In experiments on ZnSe (F-43m), the ionisation energy is 6.7 eV (sum of band gap and electron affinity).
Task: estimate the DFT (PBEsol) result for the (10-10) hexagonal zinc selenide surface (10.5 Å film).
Answer: VBM depth below vacuum 5.72 eV

Task: estimate the DFT-LDA result for the (0001) surface of Nb2Mn [P-3m1] (8.5 Å film) (remark: doubtful).
Answer: calculated energy gap 0.00 eV

Task: estimate the DFT (PBE) result for W substituting for Ta in TiTaC2 [R-3m] (1 in 8) (remark: doubtful: it includes the strain energy of another functional's geometry).
Answer: substitution energy 1.55 eV

Task: estimate the DFT (PBE) result for the (10-11) PtTe surface [R-3m, #166] (6.8 Å film) (remark: doubtful).
Answer: average DOS within approximately ±0.2 eV of the Fermi level 0.463 states/eV per atom

Q: What does r2SCAN meta-GGA give for the point defect Sn_Bi in monoclinic bismuth vanadate [C2/c, #15] (1 in 4)?
A: The calculated largest energy gap near the Fermi level is 1.323 eV and the calculated E_LUMO − E_HOMO is 0.093 eV.

Q: What does DFT-LDA give for a neutral Sb-on-Mg antisite in MgSb2O6 [P42/mnm] (36-atom cell, from the pure elements) (remark: doubtful: it includes the strain energy of another functional's geometry)?
A: The defect formation enthalpy ΔH_f is 5.94 eV.

Q: What does DFT (PBEsol) give for the point defect Mn_Cu in fluorite-type Al₂Cu (1 in 8)?
A: The average DOS within approximately ±0.4 eV of the Fermi level is 0.374 states/eV per atom, the spin polarisation in the vicinity of the Fermi level is -1.78 %, the M_tot per cell is 1.682 Bohr magnetons and the maximum local spin moment is 1.656 Bohr magnetons.

Task: estimate the MACE-MPA-0+D3(BJ) (machine-learned potential) result for a 2D sheet of W₂Se₃S [Cm, #8] (1 layer).
Answer: cleaving energy 0.51 J m⁻²

Task: estimate the DFT (PBE) result for the point defect V_Se (q = 0) (next to 1 Bi and 2 Sb) in a sheet of BiSbSeTe₂ (20-atom cell).
Answer: vertical height h between the lowest and highest atoms 7.341 Å, average displacement of first-nearest-neighbor atoms away from the defect site 0.004 Å and largest atomic shift in the host crystal 0.112 Å

Q: What does vdW-DF-cx give for SnSi₃ [I-42d, #122] (remark: doubtful: the cell and its end members may not have kept one structure)?
A: The mixing enthalpy (reference states: Sn and Si, both in space group I41/amd) is 115.0 meV/atom.

As measured, Ag (Fm-3m) has a work function of 4.6 eV.
Task: estimate the DFT (PBEsol) result for the (10-10) 4H-silver surface (4.9 Å film).
Answer: workfunction 4.60 eV

Task: estimate the DFT (PBEsol) result for AlGaAs2 [P4/mmm].
Answer: average DOS within approximately ±0.4 eV of the Fermi level 0.443 states/eV per atom and excess enthalpy over a mechanical mixture of Fm-3m AlAs and Fm-3m GaAs 4.503 meV/atom

Task: estimate the vdW-DF2 result for the point defect V_La (q = 0) in MgLaGa [P31m, #157] (27-atom cell, from the pure elements) (remark: doubtful: it includes the strain energy of another functional's geometry).
Answer: defect formation enthalpy ΔH_f 1.83 eV

Q: What does MACE-MPA-0 (machine-learned potential) give for Cd₅S₃Se₂ [R-3m, #166]?
A: The average volume per atom is 22.0 Å³/atom.

Task: estimate the DFT (PBE) result for a (001) film of NiAs2 (about 9 Å thick, with Pd for the outermost Ni).
Answer: workfunction 4.57 eV

In experiments on the (10-10) surface of ZnO (P63mc), the electron affinity is 4.6 eV ((10-10) face).
Q: What does DFT (PBEsol) give for the (10-10) surface plane of ZnO (zinc oxide) (8.5 Å film)?
A: The electron affinity (EA) is 4.77 eV.

Q: What does SevenNet-0 (machine-learned potential) give for the (10-10) surface of RuIr2NiAl4 [R-3m] (3.6 Å film)?
A: The γ_surf is 2.25 J m⁻².

Task: estimate the SevenNet-0 (machine-learned potential) result for IrNiCuAl₃ [P4mm, #99] (remark: doubtful: it relaxed to a cell whose proportions differ from the given one's by over 8%).
Answer: C44 34.14 GPa and Poisson's ratio ν_H in the Hill approximation 0.424

Task: estimate the r2SCAN meta-GGA result for the (11-20) Al₃PAs₂ surface [P3m1, #156] (9.9 Å film).
Answer: VBM depth below vacuum 5.73 eV

Q: What does DFT (PBEsol) give for the point defect Bi_Sn in rock-salt tin selenide [Fm-3m, #225] (25% Bi)?
A: The a is 5.988 Å, the average distance from the dopant site to its 6 nearest neighbors is 2.994 Å and the lattice volume change on a per-atom basis is 1.866 %.

Task: estimate the DFT (PBEsol) result for the (001) W₂Mo surface [I4/mmm, #139] (4.7 Å film).
Answer: γ_surf 4.52 J m⁻²

Task: estimate the HSE06@PBE result for a 2D sheet of MoSTe [R3m, #160] (1 layer).
Answer: calculated smallest valence-to-conduction band gap at the same k-point 1.895 eV

In experiments on SiH (P-3m1), a = 3.83, c = 5.4 Å (diffraction).
Task: estimate the r²SCAN+D3(BJ) result for SiH [P-3m1].
Answer: a 3.861 Å, ρ 1.514 g/cm^3, average distance from each atom to its closest neighbor 1.488 Å and mean spacing of neighbouring layers 4.942 Å

Task: estimate the MACE-MPA-0 (machine-learned potential) result for Mn substituting for Fe in bcc Fe [Im-3m] (1 in 32).
Answer: substitution energy 0.31 eV

Q: What does DFT (PBE) give for Sc substituting for Hf in rock-salt HfC [Fm-3m] (1 in 16)?
A: The average DOS within approximately ±0.4 eV of the Fermi level is 0.151 states/eV per atom.

In experiments on CdTe (F-43m), the volume is 34.01 Å³/atom (diffraction).
Task: estimate the BLYP+D3(BJ)+SOC result for CdTe (cadmium telluride).
Answer: average volume per atom 34.5 Å³/atom

Q: What does SevenNet-0 (machine-learned potential) give for Ga₄AlP₂N₃ [Cm, #8]?
A: The compression modulus is 75 GPa.

Q: What does DFT (PBEsol) give for the point defect As_S in Hf₂SSe₃ [P3m1, #156] (1 in 4) (remark: doubtful)?
A: The M_tot per cell is 0.000 Bohr magnetons and the maximum local spin moment is 0.000 Bohr magnetons.

Task: estimate the DFT (PBE) result for a neutral Ge-on-Si antisite (6-fold site) in Ge3Si3N8 [Imm2] (28-atom cell, from the pure elements).
Answer: defect formation enthalpy ΔH_f 2.58 eV

Q: What does DFT-LDA give for a (010) film of FeTe2 (about 9 Å thick)?
A: The workfunction is 4.83 eV.

Q: What does PET-OMat-S (machine-learned potential) give for the point defect In_Sn in half-Heusler hafnium nickel tin [F-43m, #216] (1 in 8)?
A: The substitution energy is 0.85 eV.

Q: What does MACE-MPA-0 (machine-learned potential) give for HfTe2 [P-3m1] (remark: doubtful: it includes the strain energy of another functional's geometry)?
A: The formation energy is -0.83 eV atom⁻¹.